Computed values

Experiment gives SrTiO3 (perovskite, I4/mcm) a band gap of 3.25 eV (single crystal, 8 K, time-gated photoluminescence). HISS gives the Pd_Ti defect in antiferrodistortive SrTiO3 (on 1 of 8 sublattice sites) a computed maximum bandgap in the neighbourhood of the Fermi energy of 3.287 eV and a computed HOMO-LUMO energy gap ΔEHL of 3.287 eV.